Formula & Space group & Case & lab value & Method & Remark & Result \\
\hline
trigonal In$_9$AlGa$_2$Se$_{12}$ & P31m & - & - & vdW-DF2 & - & orientationally averaged effective hole mass (harmonic average) 0.128 m0 \\
orthorhombic BaCa$_3$Zn$_2$N$_4$ & Amm2 & C atom occupying a N lattice site (site 2 of 4), 1 in 12 & - & PBE & - & substitution energy 2.7 eV \\
tetragonal lead iodide (PbI$_2$) & P4$_2$/mnm & (001) facet, 9.5 Å film & bulk PbI2 (P-3m1): band gap = 2.32 eV (298 K, direct) & HSE06@PBE & - & calculated minimum direct band gap 2.962 eV \\
tetragonal In$_6$AlGaSe$_8$ & P-42m & - & - & r2SCAN & doubtful: it includes the strain energy of another functional's geometry & ΔH$_{mix}$ relative to In$_3$GaSe$_4$ (I-42m) and In$_3$AlSe$_4$ (I-42m) 0.134 meV/atom \\
rhombohedral FePt$_2$Ni$_4$(11-20) slab & R-3m & 5.3 Å film & - & PBE & - & density of electronic states g(E) within roughly 0.2 eV on either side of the Fermi level 1.653 states/eV per atom; near-E$_F$ spin polarization -74.60 %; largest single-site spin moment (m$_{max}$) 3.134 Bohr magnetons \\
tetragonal Al$_3$PAs$_2$ & I-4m2 & neutral missing Al atom (next to 4 As), 30-atom cell, from the pure elements & - & MS2 & doubtful: it includes the strain energy of another functional's geometry & formation energy 4.9 eV \\
hexagonal GaSn(10-10) slab & P6$_3$/mmc & 3.8 Å film & - & PBE & - & density of electronic states g(E) within roughly 0.2 eV on either side of the Fermi level 0.633 states/eV per atom \\
W3MoS4Se4 & Pmm2 & neutral Se vacancy (next to 1 Mo and 2 W), 24-atom cell & - & HSE06 & doubtful: the step to a band edge, which was taken from another method's bands, may not hold here & calculated maximum gap around the Fermi energy 1.135 eV; calculated highest occupied to lowest unoccupied eigenvalue gap 1.135 eV \\
pyrite cobalt disulfide & - & Se atom occupying a S lattice site, 6.25% Se & - & AM05 & doubtful & M$_{tot}$ per cell 1.492 Bohr magnetons \\
SnPb3Ge4Si4 & Cm & - & - & MACE-MPA-0 (machine-learned potential) & - & shear modulus (VRH average) 19.10 GPa; Young's modulus (Voigt–Reuss–Hill average) 50.90 GPa; maximum phonon frequency at Γ (simulation cell) 346.9 1/cm; ΔH$_{mix}$ relative to SnGeSi (Cm) and PbGeSi (Cm) 10.15 meV/atom; polycrystalline Poisson's ratio ν (Hill average) 0.332; longitudinal wave velocity of the polycrystalline aggregate 3.612 km s⁻¹ \\
TiVO4 & Cmmm & - & - & PBE & - & density of electronic states g(E) within roughly 0.2 eV on either side of the Fermi level 0.484 states/eV per atom; near-E$_F$ spin polarization 99.64 %; largest single-site spin moment (m$_{max}$) 0.771 Bohr magnetons \\
Fe3Ni2 & C2/m & - & - & PBEsol & - & minimum nearest-neighbour distance 2.396 Å \\
tetragonal Pb$_3$ZrTi$_2$O$_9$ & P4mm & Sb atom occupying a Pb lattice site (site 3 of 3), 1 in 6 & - & vdW-DF-cx & doubtful: it includes the strain energy of another functional's geometry & substitution energy 1.7 eV \\
antifluorite diiridium phosphide & - & Sb atom occupying a P lattice site, 1 in 8 & - & optB88-vdW & - & density of electronic states g(E) within roughly 0.4 eV on either side of the Fermi level 0.350 states/eV per atom \\
orthorhombic Ga$_2$AlAs$_3$ & Imm2 & Te atom occupying an As lattice site (next to 2 Al and 2 Ga), 1 in 15 & - & MACE-MPA-0+D3(BJ) (machine-learned potential) & - & substitution energy 0.3 eV \\
hexagonal LuAl$_3$(0001) slab & P6$_3$/mmc & 9.2 Å film & - & r²SCAN+D4 & - & density of electronic states g(E) within roughly 0.2 eV on either side of the Fermi level 0.572 states/eV per atom \\
rhombohedral RbScO$_2$(11-20) slab & R-3m & 4.8 Å film & - & LDA & - & conduction band minimum below the vacuum level 1.6 eV \\
tetragonal Bi1 Br2 F2 Na1 & P4mm & neutral Br antisite on the Na site (BrNa), under +2% of biaxial strain in the (001) plane, 24-atom cell, from the pure elements & - & LDA & doubtful: it includes the strain energy of another functional's geometry & formation energy 4.7 eV \\
Pd & - & (10-10) film, about 9 Å thick, with Ru for the outermost Pd & - & PBEsol & - & workfunction 5.4 eV \\
rhombohedral gallium telluride (GaTe) & R3m & isolated sheet, 2 layers & GaTe (C2/m): band gap = 1.67 eV (nanostructure, 4 layers, room-temperature photoluminescence peak) & HSE06@PBE & - & calculated VBM–CBM gap 1.4 eV \\
rhombohedral scandium aluminate (ScAlO$_3$) & R32 & Ge atom occupying an Al lattice site, 1 in 8 & - & LAK & doubtful: it includes the strain energy of another functional's geometry & substitution energy 5.8 eV \\
In2SeS & R3m & sheet, 2 layers & - & HSE06@PBE & doubtful & valence band maximum below the vacuum level 6.4 eV \\
monoclinic Pb$_2$Be$_2$MgS$_5$(100) slab & C2/m & 6.4 Å film & - & HSE06@PBE & - & conduction band minimum below the vacuum level 4.5 eV \\
Sn3ZnO4 & Pmm2 & neutral Zn-on-Sn antisite (site 2 of 2), 32-atom cell, from the pure elements & - & PBE+D3(BJ) & - & formation energy 0.8 eV \\
monoclinic Cd$_2$ZnCl$_6$ & C2/m & - & - & PBEsol+D3(BJ) & - & calculated VBM–CBM gap 3.4 eV \\
TiAlGa2O6 & R3 & - & - & MACE-MPA-0 (machine-learned potential) & - & stiffness matrix element C44 67.77 GPa; maximum phonon frequency at Γ (simulation cell) 617.9 1/cm; ΔH$_{mix}$ relative to TiAl$_3$O$_6$ (R3) and TiGa$_3$O$_6$ (R3) 6.695 meV/atom \\
B11 TiCu(100) slab & - & 7.8 Å film & - & SevenNet-l3i5 (machine-learned potential) & - & surface energy γ 1.9 J m⁻² \\
cubic magnesium oxide (MgO) & Fm-3m & - & volume = 9.34 Å³/atom (300 K, diffraction) & PBEsol+D3(BJ) & - & cell volume per atom 9 Å³/atom \\
Mo2S3Te & P21/m & sheet, 1 layer & - & HSE06 & doubtful & valence band maximum below the vacuum level 5.4 eV \\
1T-titanium diselenide & - & isolated sheet, 1 layer & - & LDA & - & workfunction 5.6 eV \\
orthorhombic W$_3$Mo$_2$ & Fmmm & - & - & PET-OMat-S (machine-learned potential) & - & enthalpy of formation 0.0 eV per atom \\
ScAlN2 & P4/mmm & - & - & PBE & - & cell volume per atom 10 Å³/atom \\